Substitutional Li on the Sb site (site 2 of 3) in SbTe in P-3m1 (4.17% Li-doped) was studied in r2SCAN+D3(BJ), where its cell length a equals 4.267 Å, its length of lattice vector c equals 23.99 Å, its mean dopant-site bond length (CN = 6) equals 2.983 Å and its atomic volume change ΔΩ/Ω0 equals -2.129 %. Within r2SCAN, substitutional Ga on the Si site (site 1 of 8) in CGeSi8 in R3m (site fraction 1/32) is found to have a cell length a of 3.722 Å, a length of lattice vector c of 46.17 Å, a mean dopant-site bond length (CN = 4) of 2.356 Å and an atomic volume change ΔΩ/Ω0 of 0.191 %. Within r2SCAN, In5N2P2Sb in I-4m2 is found to have a cell length a of 3.957 Å and a length of lattice vector c of 29.09 Å. Within r2SCAN, substitutional Ca on the Ag site in AgAs2Ga3Se2 in P-4m2 (site fraction 1/4) is found to have a cell length a of 4.031 Å, a length of lattice vector c of 12.07 Å, a mean dopant-site bond length (CN = 4) of 2.806 Å and an atomic volume change ΔΩ/Ω0 of 2.801 %. Within r2SCAN, AuHf in Pmma is found to have a cell length a of 4.821 Å, a cell length b of 3.180 Å, a length of lattice vector c of 4.989 Å, a mass density of 16.30 g cm⁻³, a mean nearest-neighbour distance of 2.887 Å and an average distance from Hf to its 12 nearest neighbors of 3.028 Å. Within HSE06, substitutional S on the Br site (5-fold site) in Br5ClHfRb2 in I4mm (site fraction 1/20) is found to have a cell length a of 7.792 Å, a length of lattice vector c of 10.60 Å, a mean separation between the doped site and its nearest neighbour (NN) of 2.447 Å and an atomic volume change ΔΩ/Ω0 of 1.375 %. Within r2SCAN, substitutional Pb on the Sn site in stannite Cu2HgSnTe4 (site fraction 1/4) is found to have a cell length a of 6.274 Å, a length of lattice vector c of 12.40 Å, a mean dopant-site bond length (CN = 4) of 2.913 Å and an atomic volume change ΔΩ/Ω0 of 0.703 %. Substitutional Mg on the Al site (site 2 of 3) in Al6InN7 in Imm2 (8.33% Mg-doped) was studied in r2SCAN, where its cell length a equals 3.136 Å, its cell length b equals 22.29 Å, its length of lattice vector c equals 4.502 Å, its mean dopant-site bond length (CN = 4) equals 2.053 Å and its atomic volume change ΔΩ/Ω0 equals 1.704 %. Within r2SCAN+D3(BJ), CdSb2Se4 in C2/m is found to have a cell length a of 13.50 Å and a cell length b of 4.023 Å. Within r2SCAN, C2InNb4P in P-6m2 is found to have a cell length a of 3.250 Å and a length of lattice vector c of 12.94 Å. Within HSE06, hexagonal GaO3Y in P63cm is found to have a cell length a of 6.050 Å and a length of lattice vector c of 11.60 Å. Experimentally, GaO3Y (P63cm) has a = 6.065, c = 11.615 Å (high-temperature hexagonal, LuMnO3 type, quenched from 1950 C). Ag3FrS2 in P-3m1 was studied in r2SCAN, where its cell length a equals 5.932 Å and its length of lattice vector c equals 6.377 Å. Substitutional Ir on the Ru site in FeSi-type RuSi (12.5% Ir-doped) was studied in r2SCAN, where its cell length a equals 4.714 Å, its mean dopant-site bond length (CN = 13) equals 2.711 Å and its atomic volume change ΔΩ/Ω0 equals 0.586 %. W substituting for Al (15-fold site) in Fe3Al2Si3 in P-1 (1 in 8) was studied in r2SCAN, where its cell length a equals 4.560 Å, its cell length b equals 6.302 Å, its length of lattice vector c equals 7.421 Å, its mean dopant-site bond length (CN = 15) equals 2.775 Å and its atomic volume change ΔΩ/Ω0 equals 0.874 %. Within r2SCAN, substitutional La on the W site in Rh3W in P63/mmc (site fraction 1/6) is found to have a cell length a of 5.511 Å, a length of lattice vector c of 4.414 Å, a mean dopant-site bond length (CN = 12) of 2.828 Å and an atomic volume change ΔΩ/Ω0 of 3.356 %. Within HSE06+D3, Bi2Sb4SeTe8 in Cm is found to have a cell length a of 22.22 Å, a cell length b of 4.271 Å, a length of lattice vector c of 11.41 Å, a mass density of 6.827 g cm⁻³, a mean nearest-neighbour distance of 2.973 Å and a lattice angle β of the conventional cell of 115.8 °. Within PBEsol, U2Rh2In in P4/mbm is found to have a cell length a of 7.540 Å, a length of lattice vector c of 3.478 Å, a mass density of 13.38 g cm⁻³, a mean nearest-neighbour distance of 2.768 Å and a shortest interatomic contact of 2.731 Å. Measurements on it find a = 7.553 Å (X-ray diffraction). Within HSE06, substitutional S on the O site (site 1 of 8) in Ge2HfO8Ti in Pm (6.25% S-doped) is found to have a cell length a of 4.675 Å, a cell length b of 3.025 Å, a length of lattice vector c of 9.265 Å, a mean dopant-site bond length (CN = 3) of 2.239 Å and an atomic volume change ΔΩ/Ω0 of 5.654 %. Substitutional Au on the Sn site in Ca2O4Sn in Pbam (site fraction 1/4) was studied in r2SCAN, where its cell length a equals 5.767 Å, its cell length b equals 9.626 Å, its length of lattice vector c equals 3.290 Å, its mean dopant-site bond length (CN = 6) equals 2.155 Å and its atomic volume change ΔΩ/Ω0 equals 0.188 %. Substitutional Ge on the N site in As2Ga4NSb in I-42m (site fraction 1/4) was studied in r2SCAN, where its cell length a equals 5.554 Å, its length of lattice vector c equals 11.07 Å, its mean dopant-site bond length (CN = 4) equals 2.394 Å and its atomic volume change ΔΩ/Ω0 equals 4.563 %. Within r2SCAN, Ge3Ru4Ti in I4/mmm is found to have a cell length a of 4.262 Å and a length of lattice vector c of 12.06 Å. Substitutional Zn on the Al site in AlCrF6 in P-31c (site fraction 1/6) was studied in r2SCAN, where its cell length a equals 4.749 Å, its length of lattice vector c equals 8.768 Å, its mean dopant-site bond length (CN = 6) equals 1.985 Å and its atomic volume change ΔΩ/Ω0 equals 1.461 %. Substitutional Zr on the Ti site in orthorhombic perovskite BaO3Ti (12.5% Zr-doped) was studied in HSE06, where its cell length a equals 3.976 Å, its cell length b equals 5.733 Å, its length of lattice vector c equals 5.764 Å, its mean dopant-site bond length (CN = 6) equals 2.094 Å and its atomic volume change ΔΩ/Ω0 equals 1.533 %. C2Hf4InZn in P-6m2 was studied in r2SCAN, where its cell length a equals 3.286 Å and its length of lattice vector c equals 14.50 Å.